{"compound": "Ag₂Ni₂O₃", "space_group": "P2₁2₁2₁, no. 19", "method": "PBE+U", "atomic volume [Å^3/atom]": 14.0}
{"compound": "Janus SnSSe", "space_group": "P3m1, no. 156", "system": "+3.6% uniaxial strain along [11-20]", "method": "GW (G0W0 from PBE)", "calculated smallest direct gap [eV]": 1.391}
{"compound": "LaTiAsO₆", "space_group": "P312, no. 149", "method": "SevenNet-l3i5 (machine-learned potential)", "lowest zone-centre optic mode frequency (negative when imaginary) [cm^-1]": 97.42}
{"compound": "Al₃NP₂", "space_group": "P3m1, no. 156", "system": "on the lattice of Ga3NP2", "method": "DFT-HSE06", "calculated energy gap [eV]": 0.91}
{"compound": "In₄Al₂P₃As₃", "space_group": "Pmm2, no. 25", "method": "r2SCAN+D3(BJ)", "hole effective mass mh* harmonically averaged over directions [m_0]": 0.199}
{"compound": "MnFePtNi₅", "space_group": "Immm, no. 71", "system": "+1% uniaxial strain along [001]", "method": "DFT-PBEsol", "atomic volume [Å^3/atom]": 11.5}
{"compound": "1T-stannic selenide", "space_group": "P-3m1, no. 164", "method": "PBE+D3(BJ)", "atomic volume [Å^3/atom]": 25.6, "lab value": "volume 25.64 Å³/atom (diffraction)"}
{"compound": "Hf3SnO8", "space_group": "P2/m", "method": "DFT-PBEsol", "ΔHf [eV atom⁻¹]": -3.17}